Computed values

Calculations on PrNi5 (P6/mmm) with r²SCAN+D3 yield a volume of 14 Å³/atom. When it is measured, the volume is 14.17 Å³/atom (diffraction).
With SCAN, we obtain for full-Heusler Ru2MnGe a volume of 13 Å³/atom.
With AM05, we obtain for AlB2-type CrB2 an isotropic shear modulus of 173 GPa, an isotropic Young's modulus of 430 GPa, an isotropic Poisson's ratio of 0.244, an elastic constant C11 of 534 GPa, an elastic constant C12 of 214 GPa and an elastic constant C13 of 158 GPa. Experiment gives it a shear modulus of 175 GPa (single crystal, 300 K, rectangular parallelepiped resonance), a Young's modulus of 540 GPa, a Poisson's ratio of 0.206 (single crystal, 300 K, rectangular parallelepiped resonance), a C11 of 583.7 GPa (single crystal, 300 K, rectangular parallelepiped resonance), a C12 of 117.3 GPa (single crystal, 300 K, rectangular parallelepiped resonance) and a C13 of 119.7 GPa (single crystal, 300 K, rectangular parallelepiped resonance).
Calculations on tetragonal FeGa3 (P4_2/mnm, No. 136) with DFT-HSE06 yield a volume of 15 Å³/atom. In the lab, it shows a volume of 16.12 Å³/atom (diffraction).
With BEEF-vdW, we obtain for spinel MnFe2O4 (Fd-3m, No. 227) a bulk modulus of 143 GPa. Experiment gives it a bulk modulus of 185 GPa (spinel).
With QSGW, we obtain for monoclinic KAsSe2 (Cc, No. 9) (geometry optimized at the r²SCAN+rVV10 level) a calculated least direct gap of 3.45 eV.
Calculations on tetragonal TbB4 (P4/mbm, No. 127) with PBE0 yield a lattice constant a of 7.089 Å and a lattice constant c of 4.018 Å. When it is measured, a = 7.119, c = 4.029 Å (tetragonal).
Calculations on hexagonal Ba3NiSb2O9 (P6_3mc, No. 186) with PBE0 yield a volume of 14 Å³/atom. Experiment gives it a volume of 14.15 Å³/atom (diffraction).
With MS2, we obtain for monoclinic Ba2GaSe4 (P2_1/c, No. 14) a lattice constant a of 13.272 Å, a lattice constant b of 6.464 Å, a lattice constant c of 20.789 Å and a cell angle β of 104.15 degrees. Experimentally, Ba2GaSe4 (P21/c) has a = 13.239, b = 6.431, c = 20.643 Å (single crystal, single-crystal X-ray diffraction, on the paper's own axes).
With r²SCAN+D3, we obtain for Cs3Sb2Br9 (P-3m1) a volume of 37 Å³/atom. Experimentally, Cs3Sb2Br9 (P-3m1) has a volume of 37.80 Å³/atom (diffraction).
With revPBE+D3, we obtain for T′-phase Nd2CuO4 (remark: 4f moments left out) a spin moment of Cu of 0.06 μB. In the lab, Nd2CuO4 (I4/mmm) shows an ordered moment of 0.4 μB (single crystal, for Cu, 78 K, neutron diffraction).
Calculations on triclinic Ag2Mo2O7 with DFT-PBE (remark: it relaxed far from the starting structure) yield an energy of formation of -1.5 eV/atom.
Calculations on spinel-type K2Cd(CN)4 with LAK yield an isotropic shear modulus of 1.72 GPa, an isotropic Young's modulus of 5.04 GPa, an isotropic Poisson's ratio of 0.462, an elastic constant C11 of 26.8 GPa, an elastic constant C12 of 19.7 GPa and an elastic constant C13 of 19.7 GPa.
With DFT-PBEsol, we obtain for NiPS3 (C2/m) an energy of formation of -0.3 eV/atom.
With DFT-PBE, we obtain for double perovskite Ba2YbTaO6 an energy of formation of -3.0 eV/atom.
With vdW-DF-cx, we obtain for Ba5Nb4O15 (P-3m1) a lattice constant a of 5.780 Å and a lattice constant c of 11.729 Å. In experiments on it, a = 5.79, c = 11.75 Å (Ba5Ta4O15 type).